Task: estimate the VASP (PBEsol with hybrid band edges) result for 4H-SiC with aluminum doping of 10^19.9 cm⁻³ for a growth temperature of 2000 °C and an anion share of 1.
Answer: log10 of the free hole concentration p in cm⁻³ 17.48, acceptor level measured from the valence-band edge 0.354 eV and μ − μ_sat -0.153 eV

Q: What does r2SCAN+rVV10 give for the (001) surface of PbGeS2 (space group P1)?
A: The specific surface energy is 0.2 J/m^2.

Q: What does PBE give for BaCaSn2 (space group Pmmn)?
A: The formation enthalpy is -0.7 eV/atom.

Task: estimate the r²SCAN result for Li2HfN2 (space group P-3m1).
Answer: calculated density 7.41 g/cc, energy above the lowest-energy combination of other phases -111 meV/atom and crystal binding energy relative to isolated atoms 5.18 eV/atom

Task: estimate the r²SCAN result for norsethite barium magnesium carbonate (space group #167).
Answer: formation enthalpy -2.3 eV/atom
In the lab, it shows a formation enthalpy of -2351 kJ/mol (298.15 K, temperature dependence of the solubility product).

Task: estimate the r²SCAN result for Th3Al6H (space group P3m1).
Answer: cell volume per atom 21 Å^3/atom

Q: What does our DFT code (r2SCAN) give for AlN with 40% GaN, doped with 10^16 cm⁻³ Mg, grown at 1400 °C with anion share 1?
A: The Fermi energy at 300 K is 0.268 eV.

Q: What does our DFT code (r2SCAN) give for the La contact on GaP(110) with 3 monolayers of Si in between?
A: The n-type barrier height φBn is 1.23 eV.

Task: estimate the B3LYP-D3(BJ) result for SiH2[N(CH3)2]2 at a temperature of 150 °C.
Answer: surface reaction energy on oxide -0.69 eV

Q: What does RPBE give for the (001) facet of ThCr2Si2-type LaCo2P2 (remark: on (001), nearest to La and P)?
A: The dissociative chemisorption energy of CH4 with fragments on neighbouring sites at the RPBE level is 0.65 eV.

Task: estimate the r2SCAN+rVV10 result for La1 Lu1 Se3 (space group #63).
Answer: cell volume per atom 26 Å^3/atom

Task: estimate the VASP (PBEsol with hybrid band edges) result for ZnTe containing 10^17.4 As atoms/cm³, grown at 1000 °C and anion richness 0.65 (0 = anion-poor, 1 = anion-rich) (remark: in holes, at the solubility limit).
Answer: log10 of the doping limit per cubic centimeter 18.99

Task: estimate the RPBE result for the (100) facet of C4 Ir1 Nd2 Ni1 (space group #25).
Answer: E_ads(C) from RPBE 2.62 eV

Task: estimate the r2SCAN+rVV10 result for P3 Si2 Tl1 (space group #115).
Answer: calculated density 4.71 g/cc, energy above the lowest-energy combination of other phases 120 meV/atom, crystal binding energy relative to isolated atoms 3.82 eV/atom and DOS at the Fermi level 0.23 per eV per atom

Q: What does PBE give for the (110) facet of Ag2 Cd1 Mg1 (space group #225)?
A: The work function φ is 4.2 eV.

Q: What does r²SCAN give for the (110) facet of Co1 Mg2 Ni2 Si1 (space group #12)?
A: The specific surface energy is 1.9 J/m^2.

Task: estimate the PBEsol result for NaLuO2 (space group P-3m1).
Answer: formation enthalpy -2.7 eV/atom

Q: What does HSE06 give for F2 Sr2 Te1 (space group #139)?
A: The calculated bandgap is 3.2 eV.

Q: What does r²SCAN give for As1 B2 Na1 O6 (space group #33)?
A: The calculated density is 2.65 g/cc, the energy above the lowest-energy combination of other phases is 43 meV/atom and the crystal binding energy relative to isolated atoms is 5.41 eV/atom.

Q: What does r2SCAN+rVV10 give for the (001) facet of zirconium silicon selenide (space group #129)?
A: The work function φ is 4.9 eV.

Task: estimate the r²SCAN result for D022 hafnium trialuminide.
Answer: calculated density 6.33 g/cc, energy above the lowest-energy combination of other phases 14 meV/atom, crystal binding energy relative to isolated atoms 4.71 eV/atom and DOS at the Fermi level 0.29 per eV per atom

Task: estimate the r2SCAN+rVV10 result for Ra(OH)2 (space group C2).
Answer: cell volume per atom 14 Å^3/atom

Q: What does VASP (PBEsol with hybrid band edges) give for CuI, doped with 10^15.1 cm⁻³ Li and 10^15 cm⁻³ Cd, grown at 350 °C with anion share 0.75?
A: The log10 of the free hole concentration p in cm⁻³ is 19.14, the acceptor level measured from the valence-band edge is 0.150 eV, the base-10 logarithm of the compensating charge per cubic centimeter is 18.12, the base-10 logarithm of the equilibrium solubility in cm⁻³ is 21.44 and the μ − μ_sat is -0.632 eV.

Task: estimate the r²SCAN result for chalcopyrite NaPN2 (space group I-42d).
Answer: net magnetization 0.0 Bohr magnetons per atom